Calculated properties

We ran revTPSS on orthorhombic Be4Si2O7(OH)2 in Cmc2_1 and found that its lattice parameter a is 8.767 Å, its b is 15.351 Å and its unit-cell parameter c is 4.591 Å. As measured, Be4Si2O7(OH)2 (Cmc21) has a = 8.713, b = 15.268, c = 4.568 Å (diffraction, on the paper's own axes). When monoclinic copper monoxide is calculated with HSE06+D3, the computed minimum direct energy gap is 3.07 eV. We ran r2SCAN+rVV10 on cubic tricopper nitride and found that its highest Γ phonon frequency (with NAC) is 689 cm⁻¹ and its zone-center LO phonon frequency is 689 cm⁻¹. We ran MS2 on γ-copper monobromide and found that its frequency of the q = 0 transverse optical mode is 131 cm⁻¹. In the lab, CuBr (F-43m) shows a zone-centre TO phonon of 125 cm⁻¹ (zincblende). When α-potassium ytterbium double tungstate is calculated with r2SCAN0, the computed minimum direct energy gap is 6.30 eV. We ran vdW-DF2 on tolbachite (copper dichloride) in C2/m and found that its lattice parameter a is 7.452 Å, its b is 3.406 Å, its unit-cell parameter c is 6.954 Å and its β is 124.14 °. Experiment gives it a = 6.897, b = 3.296, c = 6.816 Å (monoclinic layered, 293 K, x-ray powder diffraction, on the paper's own axes). We ran B3LYP on triclinic Ce6Si4S17 in P-1 (structure relaxed at the r²SCAN level) and found that its computed E_gap is 3.82 eV. When it is measured, the band gap is 2.56 eV (triclinic). When antifluorite sodium monosulfide in Fm-3m is calculated with B3LYP, the volume per atom is 23.5 Å3/atom. When it is measured, the volume is 23.39 Å³/atom (diffraction).